Calculated properties

CdMgSeTe [Pmm2] by HSE -> computed band gap 2.09 eV
Sb$_{2}$WO$_{6}$ [Aea2], +3% biaxial strain in the (010) plane by HSE06@PBE -> computed band gap 2.79 eV; vs measured: Sb2WO6 (P-1): band gap = 2.38 eV (nanostructure, UV-vis absorption edge of a suspension)
SnTe [Pnma] by rVV10 -> computed band gap 0.25 eV; vs measured: SnTe (rock-salt, Fm-3m): band gap = 0.3 eV (0 K, direct)
LiHS [Pmc2$_{1}$], -3% uniaxial strain along [010] by GGA-PBE -> computed band gap 3.57 eV
wurtzite GaSb [P6$_{3}$mc] by r²SCAN -> computed band gap 0.46 eV; vs measured: GaSb (P63mc): band gap = 0.84 eV (nanostructure, monochromated valence EELS onset)
alpha-SnO [P4/nmm] by r²SCAN -> computed band gap 0.26 eV; vs measured: band gap = 0.7 eV
ZnMgSiO$_{4}$ [C2/m], -3% uniaxial strain along [010] by HSE06@PBE -> computed band gap 5.39 eV
h-BN, +1.5% biaxial strain in the (0001) plane by r²SCAN+rVV10 -> computed band gap 3.99 eV; vs measured: unstrained BN (hexagonal (α-BN), P63/mmc): band gap = 6.0 eV (approximate)
ScGe$_{2}$SbTe$_{5}$ [P3m1], -3% biaxial strain in the (0001) plane by HSE -> computed band gap 0.46 eV
Pb$_{2}$SSe [Pmm2] by HSE (remark: doubtful: the step to a band edge, which was taken from another method's bands, may not hold here) -> computed band gap 0.99 eV; vs measured: PbS0.5Se0.5 (alloy, Fm-3m): band gap = 0.33 eV (300 K)
rock-salt AgBr, at 1 GPa by r²SCAN -> computed band gap 1.25 eV; vs measured: AgBr (Fm-3m) at ambient pressure: band gap = 2.8 eV
Co$_{2}$GeSi [P2$_{1}$], +2.4% uniaxial strain along [001], other dimensions held by WC -> computed band gap 0.00 eV
CsAu3Se2 [P-3m1], -2.25% biaxial strain in the (10-10) plane, other dimensions held by HSE06@PBE -> computed band gap 1.82 eV
ZnMg$_{3}$S$_{4}$ [Pm$\bar{3}$m], -2.25% biaxial strain in the (001) plane, other dimensions held by GGA-PBEsol -> computed band gap 0.00 eV
B1 BaO by GGA-PBE -> computed band gap 2.10 eV; vs measured: band gap = 4.2 eV (single crystal)
thortveitite-type In2Ge2O7 [C2/m] by GW (G0W0 from PBE) -> computed band gap 3.23 eV; vs measured: band gap = 4.43 eV